[PET-OMAD-S (machine-learned potential)] tetragonal ordered ZnSe0.25Te0.75 (P-4m2): formation energy = -0.5 eV per atom
[LDA] GeSiO4 (P21) (remark: doubtful: it includes the strain energy of another functional's geometry): formation energy = -2.5 eV per atom
[AM05] Cr2MoO9 (P-3m1): density of states within about 0.4 eV of the Fermi level = 0.479 states/eV per atom
[GFN1-xTB (tight binding)] 3R-WS2 (R3m), biaxial ε∥ = -0.75%, (0001) plane: electron effective mass = 0.82 electron masses
[r2SCANh] cubic copper oxide (Cu2O) (Pn-3m), biaxial ε∥ = -1.2%, (111) plane: calculated smallest direct gap = 1.527 eV; vs experiment: unstrained Cu2O (Pn-3m): band gap 2.17 eV
[PBE] orthorhombic Cs4HFBr2 (Cmmm), biaxial ε∥ = -3.6%, (010) plane: lattice constant a = 11.35 Å, lattice constant b = 12.83 Å, lattice constant c = 4.024 Å, density = 4.033 g/cm³, mean distance to the nearest neighbour = 3.123 Å, shortest distance from Cs to its first shell of neighbours = 2.883 Å
[LDA] trigonal Mg3SeTe2 (P3m1), +1% biaxial (0001) strain at constant perpendicular cell length: calculated smallest direct gap = 1.580 eV
[PBEsol] Sr2TiRuO6 (P4/mmm), at 3 GPa: calculated band gap = 0.0 eV
[PBE+D3] monoclinic indium aluminum oxide (InAlO3) (Cc), [010] axis strained uniaxially by -1.5%: calculated smallest direct gap = 2.238 eV
[PBE] cubic Sc-Ru-Ga compound ScRuGa2 (Fm-3m): density of states within about 0.2 eV of the Fermi level = 0.442 states/eV per atom, mean Fermi velocity = 5.225 10⁵ m/s
[PBEsol] rhombohedral ordered Sn0.75Ge0.25Te (R3m), [11-20] axis strained uniaxially by -1.2%: lattice constant a = 8.773 Å, lattice constant c = 10.95 Å, density = 6.457 g/cm³, mean distance to the nearest neighbour = 2.953 Å, shortest distance from Ge to its first shell of neighbours = 2.854 Å, longest distance from Ge to its first shell of neighbours = 2.863 Å
[HSE06@PBE] cubic tin zirconium nitride (SnZr5N8) (F-43m): calculated smallest direct gap = 2.048 eV
[PBE] rhombohedral barium iron titanium oxide (BaFe2TiO6) (R3), cell parameters taken from BaFe2HfO6: magnetic moment = 0.0 μB per atom
[HSE06+D3(BJ)] antifluorite Mg2Pb, at p = 4.5 GPa: calculated band gap = 0.3 eV
[LDA] rhombohedral yttrium aluminum oxide (YAlO3) (R-3c) (remark: without LO-TO splitting): highest zone-center phonon = 790 cm⁻¹
[r2SCAN+rVV10] monoclinic ZrSn2S3Se3 (Cm): hole mass (harmonic mean over directions) = 0.424 m_e
[PBE] beta-brass (CuZn) (Pm-3m): density = 8.253 g/cm³, mean distance to the nearest neighbour = 2.564 Å, lattice constant a = 2.960 Å, mean distance from the Cu site to its 8 nearest neighbours = 2.564 Å; vs experiment: density 8.32 g/cm³ (zhanghengite, calculated from X-ray cell), a = 2.958 Å
[HSE06] tetragonal ordered In1.5Ga0.5AsBi (P-4m2): calculated band gap = 0.0 eV
[rev-vdW-DF2] trigonal cadmium aluminum tin oxide (CdAl2SnO6) (P-3m1), +1.5% biaxial (0001) strain at constant perpendicular cell length (remark: without LO-TO splitting): highest zone-center phonon = 824 cm⁻¹
[PBEsol] trigonal magnesium beryllium zinc telluride (Mg2BeZn3Te6) (P3m1): volume = 29 Å³ per atom
[SCAN] In5GaP6 (P3m1), +1.5% uniaxial strain along [0001]: hole mass (harmonic mean over directions) = 0.170 m_e
[PBE] rhombohedral cadmium gallium oxide (Cd3Ga2O6) (R3m), uniaxial strain ∥ [11-20]: +3%, transverse dimensions constant: calculated band gap = 0.0 eV
[PBE+U] hexagonal tungsten tantalum oxide (WTaO4) (P-6m2): calculated band gap = 0.0 eV
[MACE-MPA-0 (machine-learned potential)] Sb2Te3, sheet: lowest optical phonon at the zone centre (negative if imaginary) = 46.49 cm⁻¹